{"formula": "MoS2", "case": "sheet, +0.8% uniaxial strain in its plane, at right angles to a shortest lattice vector", "xc": "GGA-PBE", "energy relative to the unstrained cell [meV/atom]": 0.623, "uniaxial stress, positive in tension [N/m]": 0.975}
{"formula": "ordered Ga0.5Al0.5Sb", "sg": "R3m", "case": "under uniaxial strain of -4.5% in the [11-20] direction, other dimensions fixed", "xc": "GGA-PBE", "computed band gap [eV]": 0.4}
{"formula": "InLiO", "sg": "P4222", "xc": "MACE-MPA-0 (machine-learned potential)", "volume [Å³/atom]": 17}
{"formula": "ReVS4", "sg": "P-6m2", "xc": "GGA-PBEsol", "density of states within about 0.2 eV of the Fermi level [states/eV per atom]": 0.868}
{"formula": "ordered AlP0.5As0.5", "sg": "R3m", "case": "-1% (0001) biaxial strain", "xc": "GGA-PBE", "mean electron mass [m_e]": 0.33}
{"formula": "In", "sg": "I4/mmm", "case": "+1.5% biaxial strain in the (001) plane", "xc": "GGA-PBE", "density of states within about 0.2 eV of the Fermi level [states/eV per atom]": 0.472, "mean Fermi velocity [10⁵ m/s]": 14.17}
{"formula": "3C-SiC", "sg": "F-43m", "case": "+0.75% biaxial strain in the (110) plane", "xc": "PET-OMAD-S (machine-learned potential)", "volume [Å³/atom]": 10, "experiment": "unstrained SiC (F-43m): volume = 10.35 Å³/atom (diffraction)"}
{"formula": "AuAgBrI", "sg": "P3m1", "xc": "PBE+D3(BJ)", "energy of formation [eV/atom]": -0.2}